Calculated properties

At the DFT-PBEsol level, Sr4BaO5 (space group I4/m) (remark: without LO-TO splitting) shows a highest-frequency Γ mode without LO–TO splitting of 366 cm-1.
According to PET-OMat-S (machine-learned potential), monoclinic Sc3Te4 (space group #12) (remark: without LO-TO splitting) has a highest-frequency Γ mode without LO–TO splitting of 256 cm-1.
At the PET-OMat-S (machine-learned potential) level, PdCu2Si (space group I-4m2) (remark: without LO-TO splitting) shows a highest-frequency Γ mode without LO–TO splitting of 234 cm-1.
At the HSE06+D3(BJ) level, monoclinic C8H8Br4 (space group #14) (P = 1.5 GPa) (remark: without LO-TO splitting) shows a highest-frequency Γ mode without LO–TO splitting of 3162 cm-1.
At the DFT-PBEsol level, orthorhombic B4Cr2InTa (space group #47) (remark: without LO-TO splitting) shows a highest-frequency Γ mode without LO–TO splitting of 865 cm-1.
At the MACE-MPA-0 (machine-learned potential) level, triclinic Al3InLa4O12 (space group #2) (remark: without LO-TO splitting) shows a highest-frequency Γ mode without LO–TO splitting of 693 cm-1.
At the MACE-MPA-0 (machine-learned potential) level, hexagonal CoGd6Te2 (space group #189) (remark: without LO-TO splitting) shows a highest-frequency Γ mode without LO–TO splitting of 138 cm-1.
At the PET-OMAD-S (machine-learned potential) level, trigonal Mg2PbSe2Te (space group #156) (remark: without LO-TO splitting) shows a highest-frequency Γ mode without LO–TO splitting of 274 cm-1.
According to GFN1-xTB (tight binding), rocksalt AsIn (remark: without LO-TO splitting) has a highest-frequency Γ mode without LO–TO splitting of 207 cm-1. Measurements on AsIn (zinc blende, F-43m) find a highest zone-centre phonon of 217.3 cm⁻¹ (300 K, Raman).
According to PET-OMat-S+D3(BJ) (machine-learned potential), tetragonal AgIn2NaTe4 (space group #82) (remark: without LO-TO splitting) has a highest-frequency Γ mode without LO–TO splitting of 190 cm-1.
According to r2SCAN+D3(BJ), C4H4GaI3N2 (space group P-1) (at 4 GPa) (remark: without LO-TO splitting) has a highest-frequency Γ mode without LO–TO splitting of 3218 cm-1.
According to MACE-MPA-0 (machine-learned potential), rhombohedral OScSi (space group #166) (remark: without LO-TO splitting) has a highest-frequency Γ mode without LO–TO splitting of 358 cm-1.